DFT results

With r²SCAN, we obtain for tetragonal titanium nitride Ti4N5 in P-4m2, tetragonal a density of 4.42 g/cc, a signed distance to the hull of all other phases (positive above) of 93 meV atom⁻¹, a crystal binding energy relative to isolated atoms of 6.42 eV/atom and a density of states at the Fermi level of 0.21 per eV per atom.
Calculations on the (110) surface of Heusler GaTiCo2 with r²SCAN yield an electron work function of 4.47 eV.
With r²SCAN, we obtain for the (331) surface of cubic strontium germanide Sr2Ge in Fm-3m, cubic a surface energy γ of 0.57 J/m².
Experimentally, MoCs2O4 (Pnma) has a volume of 23.15 Å³/atom (diffraction). Calculations on orthorhombic MoCs2O4 with r2SCAN+U yield an atomic volume of 23.2 Å3/atom.